First-principles data

formula	space group	system	experimental value	theory	result
MnO4Pb2	Pbam	temperature: 300	-	Boltzmann equation in PET-OMat, on a structure that the potential relaxed and DFT didn't	coherence (tunnelling) conductivity normalised to total κ_L at room temperature (BTE, MLIP force constants) 17.00 %; 4-phonon scattering normalised by total scattering for heat-transporting modes at room temperature (phonon Boltzmann equation, MLFF) 14.0 %; phonon MFP at 50% of cumulative κ_L at room temperature from the Boltzmann transport equation with an MLIP 6.3 nm; lattice contribution to the a-axis thermal conductivity at room temperature (MLFF + BTE) 1.43 W/(m K); MLIP-based phonon thermal conductivity in the b direction at room temperature from Boltzmann transport theory 1.34 W/(m K); MLIP-based BTE lattice thermal conductivity along c at room temperature 3.09 W/(m K)
GaMgSbSe	Pmn2_1	-	-	r2SCAN+rVV10	atomic volume 28 Å^3/atom
chalcopyrite GeP2Zn	-	-	-	r2SCAN, without spin-orbit coupling	average electron effective mass 0.41 mₑ
CoO2	Pa-3	-	-	DFT-r2SCAN	modulus of elasticity in shear 183 GPa; elastic modulus 456 GPa
BeLiP	R3m	-	BeLiP (P4/nmm): volume = 13.15 Å³/atom (diffraction)	r2SCAN+rVV10	atomic volume 13 Å^3/atom
Al2S3	Cmc21	temperature: 300	-	Boltzmann equation in PET-MAD, on a structure that the potential relaxed and DFT didn't	coherence (tunnelling) conductivity normalised to total κ_L at room temperature (BTE, MLIP force constants) 1.42 %; 4-phonon scattering normalised by total scattering for heat-transporting modes at room temperature (phonon Boltzmann equation, MLFF) 9.9 %; phonon MFP at 50% of cumulative κ_L at room temperature from the Boltzmann transport equation with an MLIP 63.1 nm; lattice contribution to the a-axis thermal conductivity at room temperature (MLFF + BTE) 9.31 W/(m K); MLIP-based phonon thermal conductivity in the b direction at room temperature from Boltzmann transport theory 11.23 W/(m K); MLIP-based BTE lattice thermal conductivity along c at room temperature 14.15 W/(m K)
(30-1)-oriented AlBO3 surface	C2/c	-	-	DFT-r2SCAN	E_surf 1.3 J/m^2
ErTi2Pt9	P4/mmm	-	-	isotropic Eliashberg theory in r2SCAN	r2SCAN-based critical temperature within the isotropic Migdal–Eliashberg formalism 0.0 K